γ-AlTi (P4/mmm, tetragonal) (+3% biaxial strain in the (001) plane) was studied in EAM (force field), where its lowest ω$_{opt}$(Γ) (< 0 if imaginary) equals 272.0 cm-1. KO$_{3}$Br (R3m, rhombohedral) was studied in DFT (PBEsol), where its volume equals 16.6 Å³/atom. When it is measured, the volume is 16.95 Å³/atom (diffraction). macedonite (TiPbO$_{3}$) (-2.4% biaxial strain in the (001) plane, other dimensions held) was studied in DFT (PBEsol), where its strain energy per atom equals 17.30 meV/atom and its mean biaxial stress (tension positive) equals -9.558 GPa. Within MACE-MPA-0 (machine-learned potential), D022 Al$_{3}$V (-0.8% uniaxial strain along [110]) (remark: without LO-TO splitting) is found to have a highest-frequency Γ mode without LO–TO splitting of 343 cm-1. TiSiC2 (R3m) (+2% uniaxial strain along [1-100]) was studied in r2SCAN0, where its theoretical E$_{g}$^dir equals 3.128 eV. Within DFT (PBEsol), K2NiF4-type SnBa$_{2}$O$_{4}$ is found to have a volume of 16.3 Å³/atom. In experiments on SnBa2O4 (I4/mmm), the volume is 16.17 Å³/atom (diffraction). Within DFT (PBEsol), PtZrGe (F-43m, cubic) (-1% biaxial strain in the (111) plane) is found to have a B$_{0}$ of 168 GPa. trigonal NbLiO$_{3}$ (at 8 GPa) was studied in DFT (PBE), where its theoretical bandgap energy equals 3.66 eV. Experiment gives NbLiO3 (R3c) at ambient pressure an optical gap of 3.8 eV (single crystal, approximate, absorption edge at 330 nm). ScAuGe (P63mc) was studied in DFT (PBEsol), where its density equals 9.567 g/cm3, its nearest-neighbor distance averaged over all atoms equals 2.659 angstrom, its lattice parameter along the a axis equals 4.311 angstrom, its c-axis length equals 6.786 angstrom and its average of the 12 shortest interatomic distances from the Sc site equals 3.025 angstrom. When it is measured, a = 4.308 Å (Guinier powder X-ray diffraction). Within DFT (PBEsol), wurtzite ZnS (remark: without LO-TO splitting) is found to have a highest-frequency Γ mode without LO–TO splitting of 339 cm-1. Measurements on ZnS (F-43m) find a highest zone-centre phonon of 277 cm⁻¹ (Raman scattering at room temperature). NaCl-type SrO was studied in DFT (PBEsol), where its v$_{L}$ (polycrystal) equals 5.846 km/s, its polycrystalline shear wave velocity equals 3.433 km/s and its Debye temperature (elastic) equals 441.4 K. Experimentally, it has a longitudinal speed of sound of 5.674 km/s (300 K, Hill average of single-crystal elastic constants), a transverse speed of sound of 3.43 km/s (rock salt, polycrystal) and a Debye temperature of 438.1 K (rock salt, 298 K, from elastic constants, Hill average of single-crystal elastic constants, ultrasonic pulse). TaZrN$_{2}$ (P-6m2, hexagonal) was studied in DFT (r2SCAN), where its formation energy from the elements equals -1.56 eV/atom. Within DFT (PBEsol), B3 BeSe (+0.75% uniaxial strain along [111]) is found to have a theoretical bandgap energy of 2.44 eV. When unstrained BeSe (F-43m) is measured, the band gap is 4.2 eV. Ta3TiC4 (Cmmm) was studied in DFT (r2SCAN), where its formation energy from the elements equals -0.86 eV/atom. AgMgSb (F-43m, cubic) (at 6 GPa) was studied in DFT (PBEsol), where its B$_{0}$ equals 95 GPa. Within PET-OMAD-S (machine-learned potential), Al$_{4}$CuTi (I4/mmm, tetragonal) is found to have a volume of 18.2 Å³/atom.